Simulation summary

GW (G₀W₀@LDA) predicts that calcium sulfide (#225) (in the unit cell of SrS) has a computed band gap of 4.47 eV. Experimentally, unstrained CaS (Fm-3m) has a band gap of 4.43 eV (roughly, an indirect gap between Γ and X, at an unstated temperature). HSE06@PBE gives Pb2AlNbO6 (P4/mmm) a computed band gap of 2.28 eV.